Compound, Symmetry, Case, experimental value, Functional, Remark, Computed bandgap [eV]
CSi9, I-4, -, -, HSE03, -, 1.18
InGa5Al2N8, I-4m2, -, -, PBE0@PBE, -, 3.62
Ga2PAs, P3m1, +3% [11-20]/[1-100] shear strain, "unstrained Ga2PAs (alloy, F-43m): band gap 2.0 eV (300 K)", HSE06@PBE, -, 1.49
HfTi2Cr2N5, R3m, -, -, DFT (LDA), -, 0.00
GaInNSb, P3m1, -, -, DFT (r2SCAN), -, 0.00
diphosphorus trisulfide, C2/m, -, -, PBE+D3(BJ), -, 0.00
TaWMo2C4, P-6m2, -, -, DFT (PBEsol), -, 0.00
WMoSTe3, P3m1, uniaxial strain ε = -1% along [1-100], -, HSE06@PBE, -, 0.89
GeSb2Se4, -, "2D slab, biaxial strain ε_∥ = +2%", -, rev-vdW-DF2, -, 0.00
ZnTiCO, R3m, "+1.5% (10-10) biaxial strain, out-of-plane dimension fixed", -, hybrid DFT (HSE06), -, 0.92
TlI, Fm-3m, -, "TlI (Cmcm): band gap 2.87 eV (single crystal, 2 K, polarised reflectance)", HSE06@PBE, -, 2.72
Ga2BP3, Imm2, biaxially strained by +3% in the (001) plane, -, HSE06@PBE, -, 1.37
MgZnO2, P3m1, biaxially strained by -3% in the (10-10) plane, Mg0.5Zn0.5O (alloy): band gap 4.5 eV (film), PBE0@PBE, -, 5.10
NaLiLa2Ti4O12, P1, -, -, WC, -, 2.30
In3P2Sb, I-4m2, -, -, PBE0, -, 1.19
PbS, P63mc, -, PbS (phase not stated): band gap 0.41 eV (bulk crystal), hybrid DFT (HSE06), -, 2.05
CaMg2Bi2, P-3m1, uniaxial strain ε = +0.5% along [1-100], -, r²SCAN0, -, 1.97
Cd4Se3S, P-43m, biaxially strained by +0.5% in the (001) plane, -, DFT (PBE), -, 0.56
TlCuAl2O4, P-6m2, -, -, HSE06+D3(BJ)-ATM, -, 0.00
α-titanium(II) oxide, -, biaxially strained by -1% in the (001) plane, -, DFT (LDA), -, 0.00
SnGeO4, Pmn21, -, -, PBE0@PBE, -, 3.51
In2Ga2SSe3, -, sheet, -, DFT (r2SCAN), -, 2.09
copper chromium disulfide, R3m, biaxially strained by +1% in the (0001) plane, "CuCrS2 (R3m): band gap 0.83 eV (nanostructure, UV-vis-NIR absorption)", DFT (r2SCAN), -, 0.42
Na3Cl2Br, P-6m2, -1.5% biaxial strain in the (0001) plane, -, DFT (r2SCAN), -, 4.79
InGaN2, P3m1, -, "In0.5Ga0.5N (alloy, wurtzite, P63mc): band gap 1.75 eV (film, 295 K, optical absorption)", GLLB-SC, -, 1.06
CuPt-ordered InGaAs2, R3m, "+2% (0001) biaxial strain, out-of-plane dimension fixed", "unstrained Ga0.5In0.5As (alloy, F-43m): band gap 0.81 eV", DFT (r2SCAN), doubtful: the gap is so narrow that the bands may be crossed or inverted, 0.10
MnTe, P63/mmc, at 1 GPa, MnTe (P63/mmc) at ambient pressure: band gap 1.27 eV, SCAN, -, 0.00
cubic perovskite magnesium titanium trioxide, -, -, "MgTiO3 (geikielite, R-3): band gap 3.7 eV", PBE+U, -, 1.58
Cd2HgSeTe2, P3m1, -, -, HSEsol, -, 0.58
GeSi3O8, P2/m, uniaxial strain ε = -1.2% along [100], -, PBE0, -, 6.23
Cd2In2O5, P-3m1, constrained to the Cd2Au2O5 lattice, -, PBE+D3(BJ), doubtful: the gap is so narrow that the bands may be crossed or inverted, 0.10
Ge2InSbTe5, Cm, "+4.5% (100) biaxial strain, out-of-plane dimension fixed", -, HSE06@PBE, -, 0.48